Computed values

Q: What does DFT (r2SCAN) give for trigonal C1 La2 (space group P-3m1)?
A: The volumetric mass density is 5.751 g/cm^3, the mean nearest-neighbor separation is 2.598 angstrom, the lattice parameter a is 3.735 angstrom, the lattice constant c is 6.927 angstrom and the average distance from the La site to its 3 nearest neighbors is 2.598 angstrom.

Q: What does DFT (r2SCAN) give for trigonal Al1 O3 Pb1 (space group P-31m)?
A: The volumetric mass density is 6.279 g/cm^3, the mean nearest-neighbor separation is 1.935 angstrom, the lattice parameter a is 5.058 angstrom, the lattice constant c is 6.738 angstrom and the average distance from the Pb site to its 3 nearest neighbors is 2.086 angstrom.

Q: What does DFT (r2SCAN) give for monoclinic Ca2 Ga1 Sc3 Te8 (space group Pm)?
A: The volumetric mass density is 4.634 g/cm^3, the mean nearest-neighbor separation is 2.801 angstrom, the lattice parameter a is 6.000 angstrom, the lattice parameter b is 11.71 angstrom, the lattice constant c is 7.254 angstrom and the lattice parameter β (conventional cell) is 113.3 °.

Q: What does DFT (r2SCAN) give for NaGaSe2 (space group P-3m1)?
A: The volumetric mass density is 4.841 g/cm^3, the mean nearest-neighbor separation is 2.707 angstrom, the lattice parameter a is 3.786 angstrom, the lattice constant c is 6.924 angstrom and the average distance from the Ga site to its 6 nearest neighbors is 2.616 angstrom.

When RbWF6 (R-3) is measured, a = 7.72 Å (powder X-ray diffraction).
Q: What does DFT (r2SCAN) give for RbWF6 (space group R-3)?
A: The volumetric mass density is 4.984 g/cm^3, the mean nearest-neighbor separation is 2.029 angstrom, the lattice parameter a is 7.598 angstrom, the lattice constant c is 7.664 angstrom and the average distance from the W site to its 6 nearest neighbors is 1.898 angstrom.

Task: estimate the DFT (r2SCAN) result for tetragonal Al2 Ni3 Ta1 (space group P4/mmm).
Answer: volumetric mass density 9.115 g/cm^3, mean nearest-neighbor separation 2.490 angstrom, lattice parameter a 2.841 angstrom, lattice constant c 9.278 angstrom and d_avg (Ni site to first-shell neighbours) 2.659 angstrom

Measurements on unstrained AlN (hexagonal, P63mc) find a density of 3.26 g/cm³ (theoretical).
Task: estimate the DFT (r2SCAN) result for AlN (space group F-43m) (-1% uniaxial strain along [110]).
Answer: volumetric mass density 3.281 g/cm^3, mean nearest-neighbor separation 1.886 angstrom, minimum first-shell coordination distance d_min of N 1.886 angstrom, largest N–ligand distance in the first coordination shell 1.891 angstrom and average lateral strain 0.225 %

Task: estimate the r2SCAN+D3(BJ) result for Lu2S2BrI (space group Pmm2).
Answer: volumetric mass density 5.725 g/cm^3, mean nearest-neighbor separation 2.719 angstrom, lattice parameter a 3.993 angstrom, lattice parameter b 5.247 angstrom, lattice constant c 8.595 angstrom and average distance from the Lu site to its 6 nearest neighbors 2.729 angstrom

Q: What does hybrid DFT (HSE06) give for monoclinic Ga2 S1 Se1 Te1 (space group Cc)?
A: The volumetric mass density is 4.275 g/cm^3, the mean nearest-neighbor separation is 2.392 angstrom, the lattice parameter a is 10.41 angstrom, the lattice parameter b is 9.928 angstrom, the lattice constant c is 7.298 angstrom and the lattice parameter β (conventional cell) is 128.9 °.

Q: What does DFT (r2SCAN) give for Au2MgSiO4 (space group C2/m)?
A: The volumetric mass density is 9.380 g/cm^3, the mean nearest-neighbor separation is 1.899 angstrom, the lattice parameter a is 12.20 angstrom, the lattice parameter b is 2.886 angstrom, the lattice constant c is 5.168 angstrom and the lattice parameter β (conventional cell) is 96.78 °.

Q: What does DFT (r2SCAN) give for In3Ga2AsP4 (space group Imm2)?
A: The volumetric mass density is 4.732 g/cm^3, the mean nearest-neighbor separation is 2.479 angstrom, the lattice parameter a is 4.065 angstrom, the lattice parameter b is 4.065 angstrom, the lattice constant c is 29.00 angstrom and the average distance from the P site to its 4 nearest neighbors is 2.475 angstrom.

Task: estimate the DFT-PBEsol result for VAu (space group Pmma).
Answer: volumetric mass density 13.92 g/cm^3, mean nearest-neighbor separation 2.699 angstrom, lattice parameter a 4.439 angstrom, lattice parameter b 2.700 angstrom, lattice constant c 4.936 angstrom and average distance from the Au site to its 12 nearest neighbors 2.763 angstrom

Q: What does DFT-PBEsol give for La4CuGa (space group P4/mmm)?
A: The volumetric mass density is 7.072 g/cm^3, the mean nearest-neighbor separation is 3.133 angstrom, the lattice parameter a is 3.764 angstrom, the lattice constant c is 11.42 angstrom and the average distance from the Ga site to its 8 nearest neighbors is 3.145 angstrom.

Q: What does DFT (r2SCAN) give for L12 TaRh3 (space group Pm-3m) (+2.4% uniaxial strain parallel to [001])?
A: The volumetric mass density is 13.96 g/cm^3, the mean nearest-neighbor separation is 2.713 angstrom, the minimum first-shell coordination distance d_min of Rh is 2.713 angstrom, the largest Rh–ligand distance in the first coordination shell is 2.756 angstrom and the average lateral strain is -0.696 %.

Experiment gives In5 Ir1 La1 (P4/mmm) a = 4.69 Å (single crystal, single-crystal X-ray diffraction).
Task: estimate the DFT (r2SCAN) result for tetragonal In5 Ir1 La1 (space group P4/mmm).
Answer: volumetric mass density 8.863 g/cm^3, mean nearest-neighbor separation 2.934 angstrom, lattice parameter a 4.718 angstrom, lattice constant c 7.618 angstrom and average distance from the Ir site to its 8 nearest neighbors 2.778 angstrom

Task: estimate the DFT (r2SCAN) result for tetragonal C5 Nb1 Si4 (space group I-4).
Answer: volumetric mass density 3.959 g/cm^3, mean nearest-neighbor separation 1.913 angstrom, lattice parameter a 7.033 angstrom, lattice constant c 4.499 angstrom and average distance from the Nb site to its 4 nearest neighbors 2.083 angstrom

Task: estimate the DFT (r2SCAN) result for tetragonal Ba1 Ni2 O7 Si2 (space group I4/mmm) (remark: not the ground state).
Answer: volumetric mass density 5.904 g/cm^3, mean nearest-neighbor separation 1.927 angstrom, lattice parameter a 3.899 angstrom, lattice constant c 15.64 angstrom and average distance from the Si site to its 6 nearest neighbors 1.881 angstrom

Task: estimate the r2SCAN+D3(BJ) result for Hg2AtBr3 (space group Cm).
Answer: volumetric mass density 6.712 g/cm^3, mean nearest-neighbor separation 2.539 angstrom, lattice parameter a 26.97 angstrom, lattice parameter b 4.587 angstrom, lattice constant c 7.048 angstrom and lattice parameter β (conventional cell) 105.1 °

Task: estimate the DFT (r2SCAN) result for Pb2CGe (space group P63mc).
Answer: volumetric mass density 8.281 g/cm^3, mean nearest-neighbor separation 2.435 angstrom, lattice parameter a 4.085 angstrom, lattice constant c 13.85 angstrom and d_avg (Pb site to first-shell neighbours) 2.413 angstrom

Task: estimate the DFT-PBEsol result for ScPt5Al2 (space group I4/mmm).
Answer: volumetric mass density 15.02 g/cm^3, mean nearest-neighbor separation 2.642 angstrom, lattice parameter a 4.009 angstrom, lattice constant c 14.78 angstrom and average distance from the Sc site to its 12 nearest neighbors 2.853 angstrom

Q: What does DFT-PBEsol give for CdHg5Se3Te3 (space group P3m1)?
A: The volumetric mass density is 7.598 g/cm^3, the mean nearest-neighbor separation is 2.706 angstrom, the lattice parameter a is 4.465 angstrom, the lattice constant c is 21.96 angstrom and the average distance from the Hg site to its 4 nearest neighbors is 2.731 angstrom.

Q: What does DFT-PBEsol give for tetragonal Ag2 As2 Mg1 Zn1 (space group P-4m2)?
A: The volumetric mass density is 6.426 g/cm^3, the mean nearest-neighbor separation is 2.664 angstrom, the lattice parameter a is 4.368 angstrom, the lattice constant c is 6.165 angstrom and the average distance from the Ag site to its 4 nearest neighbors is 2.674 angstrom.

Task: estimate the DFT (r2SCAN) result for orthorhombic AlVO4 (aluminum vanadate) (space group Cmcm).
Answer: volumetric mass density 3.652 g/cm^3, mean nearest-neighbor separation 1.735 angstrom, lattice parameter a 5.497 angstrom, lattice parameter b 8.065 angstrom, lattice constant c 5.822 angstrom and average distance from the Al site to its 6 nearest neighbors 1.916 angstrom

Q: What does DFT (r2SCAN) give for cubic Si1 Zn4 (space group Im-3m)?
A: The volumetric mass density is 5.456 g/cm^3, the mean nearest-neighbor separation is 2.428 angstrom, the lattice parameter a is 5.607 angstrom and the average distance from the Zn site to its 2 nearest neighbors is 2.428 angstrom.

Experiment gives LiIO3 (P63) a density of 4.49 g/cm³.
Q: What does DFT-PBEsol give for LiIO3 (space group Pmn21)?
A: The volumetric mass density is 4.149 g/cm^3, the mean nearest-neighbor separation is 1.836 angstrom, the lattice parameter a is 5.715 angstrom, the lattice parameter b is 4.933 angstrom, the lattice constant c is 5.164 angstrom and the average distance from the Li site to its 12 nearest neighbors is 2.935 angstrom.

Q: What does DFT (r2SCAN) give for trigonal C2 Ga2 Mo3 V1 (space group P3m1)?
A: The volumetric mass density is 8.114 g/cm^3, the mean nearest-neighbor separation is 2.242 angstrom, the lattice parameter a is 3.017 angstrom, the lattice constant c is 13.04 angstrom and the average distance from the V site to its 3 nearest neighbors is 2.026 angstrom.

Q: What does DFT (r2SCAN) give for ZnCdSe2 (space group P-4m2)?
A: The volumetric mass density is 5.431 g/cm^3, the mean nearest-neighbor separation is 2.515 angstrom, the average distance from Zn to its 4 nearest neighbors is 2.473 angstrom and the average distance from Cd to its 4 nearest neighbors is 2.641 angstrom.

Task: estimate the r2SCAN+D3(BJ) result for monoclinic P2 S1 (space group P21/m).
Answer: volumetric mass density 2.674 g/cm^3, mean nearest-neighbor separation 2.182 angstrom, lattice parameter a 5.240 angstrom, lattice parameter b 3.247 angstrom, lattice constant c 7.218 angstrom and lattice parameter β (conventional cell) 108.1 °

Task: estimate the DFT (r2SCAN) result for tetragonal Ba4 Ge4 Mg1 Zn3 (space group I-42m).
Answer: volumetric mass density 5.448 g/cm^3, mean nearest-neighbor separation 2.920 angstrom, lattice parameter a 6.466 angstrom, lattice constant c 15.46 angstrom, average distance from Mg to its 4 nearest neighbors 2.765 angstrom and average distance from Zn to its 4 nearest neighbors 2.722 angstrom

Task: estimate the hybrid DFT (HSE06) result for Rb5Li3O4 (space group P-43m).
Answer: volumetric mass density 3.416 g/cm^3, mean nearest-neighbor separation 2.693 angstrom, lattice parameter a 6.291 angstrom, average distance from Li to its 4 nearest neighbors 2.694 angstrom and average distance from Rb to its 4 nearest neighbors 2.744 angstrom

Q: What does DFT (r2SCAN) give for tetragonal N1 Y2 (space group I41/amd)?
A: The volumetric mass density is 5.100 g/cm^3, the mean nearest-neighbor separation is 2.425 angstrom, the lattice parameter a is 4.833 angstrom, the lattice constant c is 10.70 angstrom and the average distance from the Y site to its 3 nearest neighbors is 2.439 angstrom.

Q: What does hybrid DFT (HSE06) give for tetragonal Br2 Cl2 Cs1 Ge1 Rb1 (space group I4mm)?
A: The volumetric mass density is 3.358 g/cm^3, the mean nearest-neighbor separation is 2.867 angstrom, the lattice parameter a is 5.517 angstrom, the lattice constant c is 16.95 angstrom, the ⟨d_NN⟩ for Br is 2.759 angstrom and the ⟨d_NN⟩ for Cl is 2.687 angstrom.